Task: estimate the DFT-PBE result for neutral antisite C on the Si sublattice (C_{Si}) (site 1 of 2) in TaSiC2 (space group P3m1) (+1.5% biaxial strain in the (0001) plane of the ordered structure, 32-atom supercell).
Answer: mean radial shift ⟨Δr⟩ of the defect's first neighbours (negative if inward) -0.209 angstrom and maximum host-atom displacement 0.224 angstrom

When GaTe0.5Se0.5 (alloy, monoclinic, C2/m) is measured, the band gap is 1.8 eV (nanostructure, photoluminescence).
Q: What does r2SCAN+D3(BJ)-ATM give for an As-for-Se substitution (As_{Se}) in ordered GaTe0.5Se0.5 (space group R3m) (doped with 7.69% arsenic, biaxially strained by -0.5% in the ordered crystal's own (0001) plane)?
A: The computed max. energy gap near EF is 0.772 eV and the computed energy gap between occupied and unoccupied states is 0.000 eV.

Task: estimate the optB88-vdW result for a (001) slab of Ruddlesden-Popper Ba2PbO4 (space group I4/mmm) (film thickness 6.6 Å).
Answer: E_vac − E_VBM 3.39 eV

Q: What does DFT-PBEsol give for the (11-20) surface of CdHgS2 (space group R3m) (6.2 Å film)?
A: The E_vac − E_VBM is 5.69 eV.

Q: What does PET-OMat-S (machine-learned potential) give for a Nb-for-Ta substitution (Nb_{Ta}) in ZrTaTe4 (space group P-3m1) (1-in-4 replacement) (remark: doubtful: it includes the strain energy of another functional's geometry)?
A: The substitution energy is -0.31 eV.

Task: estimate the MACE-MPA-0 (machine-learned potential) result for a Si-for-As substitution (Si_{As}) in CuPt-ordered GaAs0.5Sb0.5 (1-in-7 replacement).
Answer: substitution energy 0.82 eV

Q: What does DFT-PBEsol give for a (001) slab of bcc Cr (film thickness 12.7 Å) (remark: doubtful)?
A: The electronic density of states near the Fermi level (within about 0.2 eV) is 0.641 states/eV per atom, the near-EF spin polarization is 16.80 % and the maximum site-projected spin moment is 2.225 μB.

Task: estimate the DFT-r2SCAN result for the (001) surface of MoRuNi (space group C2/m) (18.0 Å film).
Answer: electronic density of states near the Fermi level (within about 0.2 eV) 1.015 states/eV per atom

Q: What does PBE+D3(BJ) give for a two-dimensional structure of Hf3S5Te (space group R3) (layer number N = 1)?
A: The avg. NN distance rNN is 2.581 angstrom, the thickness d from the bottommost to the topmost atom is 3.344 angstrom and the length of lattice vector a is 6.347 angstrom.

Q: What does DFT-PBEsol give for ordered Cd0.25Mg0.25Zn0.5O (space group Amm2) (remark: doubtful)?
A: The one-third of the trace of the high-frequency dielectric tensor is 5.314 and the n_avg (long-wavelength limit, mean over directions) is 2.305.

Q: What does PBE+D3 give for the (11-20) surface of BAlP2 (space group R3m) (3.5 Å film)?
A: The electron affinity is 4.08 eV.

Task: estimate the DFT-PBE result for Sn2PbSi (space group Pmm2).
Answer: length of lattice vector a 4.519 angstrom, b lattice parameter 4.584 angstrom and lattice constant c 6.528 angstrom

Task: estimate the DFT-PBEsol result for neutral Li at an interstitial site (Li_{i}) in antifluorite Na2Te (24-atom supercell) (remark: doubtful).
Answer: net μ_spin per cell 0.185 μB and maximum site-projected spin moment 0.008 μB

Measurements on bulk LiAsSe2 (Cc) find a band gap of 1.11 eV (powder).
Task: estimate the HSE06@PBE result for a (110) slab of LiAsSe2 (space group C2/m) (film thickness 16.2 Å).
Answer: computed smallest valence-to-conduction band gap at the same k-point 0.491 eV

Task: estimate the RPBE+D3 result for an O-for-F substitution (O_{F}) in Cu2NF (space group P-4m2) (25% O substitution).
Answer: electronic density of states near the Fermi level (within about 0.4 eV) 0.366 states/eV per atom

Q: What does rVV10 give for the (001) surface of TiCr2Si6 (space group C222) (19.0 Å film) (remark: doubtful)?
A: The WF is 4.59 eV.

Task: estimate the WC result for the (110) surface of Ti2PtAu (space group P4/mmm) (8.0 Å film) (remark: doubtful: it includes the strain energy of another functional's geometry).
Answer: surface energy σ 2.06 J/m2

Task: estimate the HSE06@PBE result for ordered Si0.5Ge2.5N4 (space group R-3m).
Answer: computed E_gap 3.40 eV

Task: estimate the DFT-r2SCAN result for a (111) slab of Cs2SnI6 double perovskite (film thickness 20.0 Å).
Answer: computed smallest valence-to-conduction band gap at the same k-point 0.616 eV

Task: estimate the r2SCAN+rVV10 result for a (10-10) slab of Hf2ZrC3 (space group P-3m1) (film thickness 8.5 Å).
Answer: WF 3.99 eV

Q: What does DFT-r2SCAN give for FePbGeTaO6 (space group F-43m) (remark: doubtful: it includes the strain energy of another functional's geometry)?
A: The ΔHf is -1.81 eV/atom.

Task: estimate the EAM (force field) result for TaMo5 (space group Cmmm).
Answer: cell volume per atom 15.9 A^3/atom

Q: What does DFT-PBE give for Sb substituting for Sn (6-fold site) in Hf3Sn3N8 (space group R-3m) (1 in 6) (remark: doubtful: it includes the strain energy of another functional's geometry)?
A: The substitution energy is 0.99 eV.

Task: estimate the DFT-PBEsol result for a H-for-N substitution (H_{N}) (site 4 of 4) in Ti3Mo5N8 (space group Pmm2) (6.25% H substitution).
Answer: electronic density of states near the Fermi level (within about 0.4 eV) 0.368 states/eV per atom

Q: What does DFT-PBE give for a (010) slab of TlAlPAs (space group Pm) (film thickness 10.4 Å)?
A: The electron affinity is 4.30 eV.

Q: What does DFT-r2SCAN give for HfMgB4 (space group Immm)?
A: The electronic density of states near the Fermi level (within about 0.4 eV) is 0.185 states/eV per atom.

Q: What does r2SCAN+rVV10 give for a neutral chlorine-on-platinum antisite in Cs2PtCl3F3 (space group #42) (36-atom supercell) (remark: doubtful: the cell's symmetry or starting geometry may have kept it from a lower structure)?
A: The maximum site-projected spin moment is 0.349 μB.

Task: estimate the DFT-r2SCAN result for neutral antisite Pt on the Ni sublattice (Pt_{Ni}) in PtNiAl2 (space group I4/mmm) (32-atom supercell).
Answer: mean radial shift ⟨Δr⟩ of the defect's first neighbours (negative if inward) 0.042 angstrom and maximum host-atom displacement 0.123 angstrom

Q: What does DFT-PBE give for a (11-20) slab of CuNbO3 (space group R-3c) (film thickness 10.3 Å)?
A: The E_vac − E_VBM is 5.65 eV.

Task: estimate the DFT-PBE result for YbZrSi2 (space group Amm2).
Answer: Hill shear modulus 62.31 GPa, E_VRH 152.3 GPa, Poisson's ratio (Hill) 0.222, vL (polycrystal) 5.108 km/s, isotropic aggregate VS 3.053 km/s and Debye temperature from elastic constants 371.2 K

Q: What does DFT-PBEsol give for a (10-10) slab of L11 NiCu (film thickness 6.4 Å)?
A: The electronic density of states near the Fermi level (within about 0.2 eV) is 1.273 states/eV per atom.

Q: What does DFT-PBE give for a (110) slab of Ga2Al2PN3 (space group Fmm2) (film thickness 4.8 Å)?
A: The E_vac − E_VBM is 4.67 eV.